DFT results

| formula | space group | case | theory | remark | cell volume per atom [Å3/atom] | experimental value |
|---|---|---|---|---|---|---|
| MoGe | P4/nmm | - | r2SCAN | - | 15 | - |
| antiperovskite Ba$_{3}$SnO | - | - | LDA | - | 31 | volume 32.34 Å³/atom (diffraction) |
| BeCu$_{2}$Br$_{4}$ | I-42m | - | PBEsol | - | 23 | - |
| B$_{2}$AsN | P-4m2 | at 4 gigapascals | GFN1-xTB (tight binding) | - | 9 | - |
| TaCu | P4/mmm | - | r2SCAN+rVV10 | - | 15 | - |
| Bi$_{2}$VSbO$_{8}$ | I-4 | - | CHGNet 0.3.0 (machine-learned potential) | - | 14 | - |
| YScSe$_{2}$ | R3m | - | PBEsol | - | 21 | - |
| YZn$_{2}$Ge | P4/mmm | +2.4% equibiaxial strain in (001) | SCAN+rVV10 | - | 19 | - |
| niobium iron antimonide half-Heusler | - | - | PET-OMat-S (machine-learned potential) | - | 18 | - |
| KAuS | Cmcm | - | r2SCAN | - | 28 | volume 26.89 Å³/atom (diffraction) |
| Mo2Ru4AgAl | R-3m | - | PBEsol | - | 14 | - |
| Sn$_{2}$PtS$_{4}$Se$_{2}$ | C2/m | +0.5% equibiaxial strain in (100) | PET-OMat-S+D3(BJ) (machine-learned potential) | - | 22 | - |
| Hg$_{2}$MgZn$_{3}$S$_{6}$ | Cm | - | r2SCAN | - | 22 | - |
| K$_{2}$MoF$_{5}$ | P4/mmm | - | HSE06 | not the ground state; doubtful: two programs disagree under PBEsol | 20 | - |
| Sc6NiRu2Ir3 | C2/m | - | MACE-MPA-0 (machine-learned potential) | - | 16 | - |
| Ti6In2N | P-3m1 | - | r2SCAN+D3(BJ)-ATM | - | 16 | - |
| LiCu$_{2}$VSe$_{3}$S | Cm | - | HSE06 | - | 24 | - |
| BaPdSbO6 | #149 | - | LDA | - | 15 | - |
| KAgF$_{2}$ | R-3m | - | LDA | doubtful: it relaxed to a cell whose proportions differ from the given one's by over 8% | 19 | - |
| NaLuO$_{2}$ | P6$_{3}$/mmc | at 2 gigapascals | optB86b-vdW | - | 13 | - |
| V$_{5}$Co | P4/mmm | - | PBEsol | - | 12 | - |
| CsGeSbI$_{6}$ | P312 | at 1 gigapascals | r2SCAN | - | 46 | - |
| BaMn$_{2}$Bi$_{2}$ | I4/mmm | at 2 gigapascals | optB88-vdW | - | 27 | - |
| TiClI$_{3}$ | P6$_{3}$mc | at 1.5 gigapascals | optB88-vdW | - | 36 | - |
| CdSnSe$_{2}$ | P4/mmm | - | SevenNet-0 (machine-learned potential) | - | 26 | - |
| MgLa$_{2}$SiO$_{6}$ | I4/m | - | MS-PBEl | - | 11 | - |
| SiSn | Fmmm | +0.8% equibiaxial strain in (010) | SevenNet-l3i5 (machine-learned potential) | - | 29 | - |
| GaAlBAs$_{3}$ | P3m1 | -1.5% equibiaxial strain in (0001) | r2SCAN | - | 19 | - |
| Ti$_{3}$Mo$_{3}$Ge$_{2}$Si | P-62m | -2% uniaxial deformation along [0001] | PBEsol | - | 15 | - |
| ZnY$_{3}$N | Pmmm | - | LDA | - | 20 | - |
| Sr$_{2}$Ca$_{2}$Ru$_{4}$SiGe$_{3}$ | I4mm | +2.4% equibiaxial strain in (001) | PBEsol | - | 22 | - |
| Ga4AsPSb2 | I-4 | - | HSE06 | - | 25 | - |